First-principles data

Task: estimate the r2SCAN result for InPd3Sc4 in R-3m, rhombohedral.
Answer: V/N 19.0 A^3/atom

Task: estimate the r2SCAN result for CReTa in P4/nmm, tetragonal.
Answer: V/N 12.4 A^3/atom

Task: estimate the r2SCAN result for YNi4Sb2 in P42/mnm.
Answer: V/N 16.1 A^3/atom

Q: What does r2SCAN give for PtTh4Te4 in C2/m?
A: The V/N is 34.2 A^3/atom.

Task: estimate the r2SCAN result for BaBi4O9 in P2/c, monoclinic.
Answer: V/N 15.9 A^3/atom

Q: What does r2SCAN give for Be4CdTe5 in I-4m2, tetragonal?
A: The V/N is 24.9 A^3/atom.

Q: What does r2SCAN+rVV10 give for Ir5Sc3Si2 in P4/mbm, tetragonal?
A: The V/N is 15.6 A^3/atom.

Q: What does r2SCAN give for BiPd7Sb16Sm8 in I-4m2, tetragonal?
A: The V/N is 24.6 A^3/atom.

Task: estimate the r2SCAN+rVV10 result for CdEr2Os in P4/mmm, tetragonal.
Answer: V/N 21.7 A^3/atom

Q: What does HSEsol give for AlIn15Se16Te8 in Cm, monoclinic?
A: The V/N is 33.7 A^3/atom.

Task: estimate the HSE06 result for Sr2ZnWO6 in I4/m.
Answer: V/N 12.5 A^3/atom
As measured, Sr2ZnWO6 (Fm-3m) has a volume of 12.59 Å³/atom (diffraction).

Task: estimate the HSEsol result for BeMg15S8Te8 in C2, monoclinic.
Answer: V/N 26.4 A^3/atom

Task: estimate the PBEsol result for CoErGa in Pnma, orthorhombic.
Answer: V/N 16.6 A^3/atom
When it is measured, the volume is 17.64 Å³/atom (diffraction).

Q: What does r2SCAN give for AlTaO4 (aluminum tantalate) in P2/c, monoclinic?
A: The V/N is 10.0 A^3/atom.
Experimentally, AlTaO4 (C2/m) has a volume of 11.73 Å³/atom (diffraction).

Task: estimate the r2SCAN result for IrO4Sr in C2/c, monoclinic.
Answer: V/N 15.1 A^3/atom

Q: What does r2SCAN give for Ga2Mn4Rh3 in P-1, triclinic?
A: The V/N is 14.0 A^3/atom.